{"compound": "rock-salt InSb", "space_group": "Fm-3m", "system": "-1% uniaxial strain along [111]", "method": "PET-MAD-S 1.6 (machine-learned potential)", "remark": "without LO-TO splitting", "top zone-centre optical mode [cm⁻¹]": 99, "measured": "unstrained InSb (zincblende, F-43m): highest zone-centre phonon 179.6 cm⁻¹ (300 K, polarized micro-Raman)"}
{"compound": "CoSi", "space_group": "Pm3̄m", "system": "on the lattice of OsSi", "method": "PET-OMat-S (machine-learned potential)", "remark": "without LO-TO splitting", "top zone-centre optical mode [cm⁻¹]": 129, "measured": "unstrained CoSi (B20 cubic, P213): highest zone-centre phonon 423.4 cm⁻¹ (single crystal, 40 K, inelastic neutron scattering)"}
{"compound": "rutile GeO2", "space_group": "P42/mnm", "system": "+1% biaxial strain in the (001) plane, other dimensions held", "method": "PBEsol", "remark": "without LO-TO splitting", "top zone-centre optical mode [cm⁻¹]": 792, "measured": "unstrained GeO2 (rutile, P42/mnm): highest zone-centre phonon 870 cm⁻¹ (single crystal, B2g, Raman)"}
{"compound": "LuInGa2O6", "space_group": "P-3m1", "system": "-1% biaxial strain in the (0001) plane", "method": "PBEsol", "remark": "without LO-TO splitting", "top zone-centre optical mode [cm⁻¹]": 677}
{"compound": "NbP", "space_group": "I4₁md", "system": "at 2.5 GPa", "method": "PBEsol", "remark": "without LO-TO splitting", "top zone-centre optical mode [cm⁻¹]": 397, "measured": "NbP (non-centrosymmetric body-centred tetragonal (NbAs type), I41md) at ambient pressure: highest zone-centre phonon 389.2 cm⁻¹ (single crystal, 300 K, polarized micro-Raman)"}
{"compound": "SrPbY₄O₈", "space_group": "Amm2", "method": "MACE-MPA-0 (machine-learned potential)", "remark": "without LO-TO splitting", "top zone-centre optical mode [cm⁻¹]": 552}
{"compound": "HfNbCN", "space_group": "P4/mmm", "system": "+1% biaxial strain in the (001) plane", "method": "PBEsol", "remark": "without LO-TO splitting", "top zone-centre optical mode [cm⁻¹]": 614}
{"compound": "ScSbSeTe₂", "space_group": "R3m", "method": "PBE+D3(BJ)", "remark": "without LO-TO splitting", "top zone-centre optical mode [cm⁻¹]": 243}